Formula & Symmetry & Case & Method & Remark & Result & measured \\
\hline
MoPt4 (100) & I4/m, tetragonal & 6.2 Å thick & GGA-PBEsol & - & surface energy γ 2.92 J m⁻² & - \\
TiNbAl6 & C2/m & (010) surface, 3.8 Å film & GGA-PBEsol & - & density of states within about 0.2 eV of the Fermi energy 0.955 states/eV per atom & - \\
MgLaPd2Ge2 & P-3m1, trigonal & - & optB86b-vdW & doubtful: it includes the strain energy of another functional's geometry & heat of formation -0.80 eV atom⁻¹ & - \\
ordered YTe0.5Se0.5 & P63/mmc, hexagonal & neutral Te antisite on the Se site, supercell size: 32 atoms, reference: pure elements & PET-OMAD-S (machine-learned potential) & - & E_form 1.14 eV & - \\
NaNb3O8 & Pmmn, orthorhombic & - & HSE06 hybrid DFT & - & a-axis lattice constant 3.771 Å; length of lattice vector b 8.795 Å; c-axis length 10.32 Å & a = 3.784, b = 8.771, c = 10.16 Å (diffraction, on the paper's own axes) \\
Co4NiSi5 & P4/m, tetragonal & substitutional Cu on the Ni site, on 1 of 4 sublattice sites & GGA-PBEsol & - & density of states within about 0.4 eV of the Fermi energy 0.548 states/eV per atom; degree of spin polarisation around E_F -3.19 %; net spin magnetic moment per cell 2.156 Bohr magnetons; largest local magnetic moment (spin contribution) 0.150 Bohr magnetons & - \\
KHgS & C2/m, monoclinic & - & PET-OMAD-S (machine-learned potential) & - & heat of formation -0.69 eV atom⁻¹ & - \\
MgZn2SSe2 & I-4m2, tetragonal & - & SevenNet-0 (machine-learned potential) & - & heat of formation -0.91 eV atom⁻¹ & - \\
Sc8CN3S3 & R-3m, rhombohedral & neutral interstitial N, supercell size: 30 atoms, reference: pure elements & r2SCAN+D3(BJ) & doubtful: it includes the strain energy of another functional's geometry & E_form -3.35 eV & - \\
AgAuLiPO4 & I-4, tetragonal & - & r2SCAN+D4 & - & volume per atom 12.1 Å³/atom & - \\
Sc2Rh6B & Fm-3m, cubic & neutral Rh-site vacancy, 36-atom host supercell & r2SCAN meta-GGA & - & average outward movement of the atoms coordinating the defect site -0.246 Å; maximum atomic displacement in the host lattice 0.246 Å & - \\
Ir3Cu & P4/mmm & neutral Cu vacancy, 32-atom cell, Cu-rich & mBEEF & doubtful: it includes the strain energy of another functional's geometry & E_form 2.02 eV & - \\